MgPtPdSn [Pmmm] by r2SCAN meta-GGA -> density of states within about 0.2 eV of the Fermi level 0.338 states/eV per atom, mean Fermi velocity 8.958 10⁵ m/s, Drude plasma energy (mean over directions) 7.183 eV, resistivity times mean free path, ρλ (mean over directions) 9.966 10⁻¹⁶ Ω m²
Gd3ScS [Pm-3m] by PBEsol+SOC -> net moment 4.5 μB/atom
Ta4Mo [P-1] by AM05 -> volume 17 Å³/atom
Cd2HgSe2Te [Cm] by GGA-PBEsol -> volume 30 Å³/atom
Zr2PdZn [P4/mmm] by r2SCAN meta-GGA -> computed band gap 0.0 eV
ScMg3AlO6 [R3m] by MACE-MPA-0 (machine-learned potential) -> shear modulus (Hill average) 58.35 GPa, Young's modulus (Hill average) 154.3 GPa, elastic constant C11 230.5 GPa, elastic constant C12 121.5 GPa, elastic constant C13 94.99 GPa, elastic constant C33 220.6 GPa
cooperite (platinous sulfide), at 9 GPa by HSE06 hybrid DFT -> computed band gap 1.6 eV; vs measured: PtS (P42/mmc) at ambient pressure: optical gap = 0.8 eV (300 K, direct)
PbZnSe2 [Pmn21], on the lattice of HgZnSe2 by HSE06 hybrid DFT (remark: doubtful: a control may not isolate what it is meant to, or may not be quite as described) -> computed band gap 1.3 eV
PtNiSe4 [P2/m], on the lattice of PtNiS4 by PBEsol+DMFT -> computed band gap 0.0 eV
IrGaAl2 [Cmcm] by HSE06 hybrid DFT -> volume 15 Å³/atom
Ga5B3N6As2 [P3m1] by r2SCAN meta-GGA -> density of states within about 0.4 eV of the Fermi level 0.064 states/eV per atom, elastic constant C11 194.0 GPa, elastic constant C12 179.3 GPa, elastic constant C13 13.02 GPa, elastic constant C33 96.23 GPa, elastic constant C44 -8.86 GPa
Zr2TiGa [P4/mmm], on the lattice of Zr2TiSn by SCAN+rVV10 -> density of states within about 0.2 eV of the Fermi level 0.945 states/eV per atom
Mg2ZnI6 [C2/m] by r2SCAN+D4 -> computed band gap 2.8 eV
SrTeF6 [C2/m] by GGA-PBEsol -> energy of formation -2.8 eV/atom
La6AsPSe4 [C2/m] by HSE06 hybrid DFT -> volume 28 Å³/atom
CaZn4SeTe4 [Imm2] by GGA-PBEsol -> hole mass (harmonic mean over directions) 0.610 m_e
WC-type molybdenum monophosphide by GGA-PBEsol (remark: without LO-TO splitting) -> top optical phonon 412 cm-1; vs measured: highest zone-centre phonon = 409 cm⁻¹ (single crystal, Raman at room temperature)
ordered Sc0.6In0.2Ga0.2N [Imm2] by HSE06 hybrid DFT -> computed band gap 2.3 eV
In2GaAsPSb [Cm] by PET-MAD-S 1.6 (machine-learned potential) -> lowest optical phonon at the zone centre (negative if imaginary) 55.03 cm⁻¹
In2Ga5Sb7 [R3m] by GGA-PBEsol -> lowest optical phonon at the zone centre (negative if imaginary) 23.04 cm⁻¹, mean lattice thermal conductivity at 300 K 10.27 W/(m K), lattice thermal conductivity across the c axis at 300 K 11.36 W/(m K), lattice thermal conductivity along the c axis at 300 K 8.095 W/(m K), mean lattice thermal conductivity at 300 K with a single isotope of each element 10.39 W/(m K)
Ag2HgSiS4 [I-42m] by PET-OMat-S (machine-learned potential) -> bulk modulus 55 GPa
Zr3SeTe5 [P3m1], -0.8% biaxial strain in the (0001) plane by HSE12 -> computed band gap 0.0 eV
ordered In0.25Ga0.5Al0.25Sb [I-4], +1% uniaxial strain along [110] by PET-MAD-S 1.6 (machine-learned potential) -> volume 31 Å³/atom
Zr2SnN [R-3m] by HSE06 hybrid DFT (remark: without LO-TO splitting) -> top optical phonon 533 cm-1
Sr2H2O2ClBr [P3m1] by HSE06 hybrid DFT -> lowest optical phonon at the zone centre (negative if imaginary) 39.49 cm⁻¹
Na2LiTl2Br5 [C2/m] by r2SCAN meta-GGA -> volume 30 Å³/atom
WMnCoGa [I4/mmm] by AM05 -> density of states within about 0.4 eV of the Fermi level 0.824 states/eV per atom
Co3Ge [I4/mmm] by HSE06 hybrid DFT (remark: doubtful) -> volume 12 Å³/atom
ZnHfN2 [I41/amd] by GGA-PBEsol (remark: without LO-TO splitting) -> top optical phonon 574 cm-1
ordered Sr0.5Ca0.5Fe2Ge2 [Cmmm] by HSE06 hybrid DFT -> net moment 1.2 μB/atom
Sr2GeTe2F2 [P-4m2] by PBEsol+SOC (remark: doubtful: the cell is unstable against strain in DFT) -> elastic constant C11 74.95 GPa, elastic constant C12 26.09 GPa, elastic constant C13 35.96 GPa, elastic constant C33 66.53 GPa, elastic constant C44 -27.05 GPa
Al2BNP2 [Cm] by GGA-PBEsol -> volume 14 Å³/atom